Calculated properties

| compound | space group | system | method | remark | result | observed |
|---|---|---|---|---|---|---|
| Co2PdNiGe4 | Pm, monoclinic | -1% uniaxial strain along [010] | GGA-PBEsol | - | cell length a 5.357 Å; b-axis lattice constant 3.369 Å; unit cell dimension c 6.014 Å; volumetric mass density 8.774 g/cm3; average distance from each atom to its closest neighbor 2.344 Å; shortest Ni–X distance (X in the first shell) 2.362 Å | - |
| GeSiO4 | Pmn2_1, orthorhombic | - | HSE | - | calculated minimum direct energy gap 4.501 eV | - |
| Sn3Pb5Se7Te | Pm | - | rev-vdW-DF2 | - | volumetric mass density 7.339 g/cm3; average distance from each atom to its closest neighbor 2.986 Å; cell length a 8.698 Å; b-axis lattice constant 4.346 Å; unit cell dimension c 12.40 Å; cell angle beta (conventional cell) 90.01 ° | - |
| GaAl5P3As3 | P3m1, trigonal | at 2 GPa | GGA-PBEsol | - | average volume per atom 21 Å³ per atom | - |
| InBPSb | Pmm2, orthorhombic | - | PET-OMAD-S (machine-learned potential) | - | average volume per atom 21 Å³ per atom | - |
| Os2CdZn4Ga | R-3m, rhombohedral | at 16 GPa | GGA-PBE | - | electronic DOS in a window of about ±0.2 eV centered on the Fermi energy 0.356 states/eV per atom | - |
| Ti2VMoN4 | Cm, monoclinic | +1.2% biaxial strain in the (010) plane | DFT-LDA | - | electronic DOS in a window of about ±0.2 eV centered on the Fermi energy 0.477 states/eV per atom | - |
| MgHg3Zn2Te6 | P3m1, trigonal | - | PET-OMat-S (machine-learned potential) | - | Hill shear modulus 14.75 GPa; Young's modulus (Voigt–Reuss–Hill average) 38.86 GPa; single-crystal elastic constant C11 55.95 GPa; single-crystal elastic constant C12 28.92 GPa; single-crystal elastic constant C13 20.21 GPa; single-crystal elastic constant C33 69.11 GPa | - |
| BiVAs2Cl2 | P-6m2, hexagonal | - | GGA-PBEsol | - | electronic DOS in a window of about ±0.2 eV centered on the Fermi energy 0.797 states/eV per atom; spin polarisation of the electronic states near the Fermi level 58.27 %; largest atomic spin magnetic moment 0.817 μB | - |
| MoCo2Al | Fm-3m, cubic | - | r²SCAN | - | net magnetization 0.7 μ_B/atom | - |
| Li2NbBiO6 | R-3, rhombohedral | +3% uniaxial strain along [0001] | PBE0@PBE | - | calculated band gap Eg 3.3 eV | - |
| InScAl2Sb4 | Pmm2, orthorhombic | - | PET-OMAD-S (machine-learned potential) | - | lowest optical phonon frequency at Γ (imaginary shown as negative) 36.03 cm-1 | - |
| Li3Cl2F | I4/mmm, tetragonal | - | revPBE | - | electron effective mass m* 0.57 m_0 | - |
| TaAs | I4_1md, tetragonal | -3% biaxial strain in the (110) plane | GGA-PBEsol | - | strain energy per atom 46.30 meV/atom; mean in-plane stress (negative in compression) -15.49 GPa | - |
| Sr2CrReO6 | Fm-3m | - | GGA-PBEsol | doubtful | cell length a 7.766 Å; volumetric mass density 7.225 g/cm3; average distance from each atom to its closest neighbor 2.095 Å | a = 7.815 Å (powder, X-ray diffraction) |
| B2 MoW | Pm-3m, cubic | - | PET-OMat-S (machine-learned potential) | - | average volume per atom 16 Å³ per atom | - |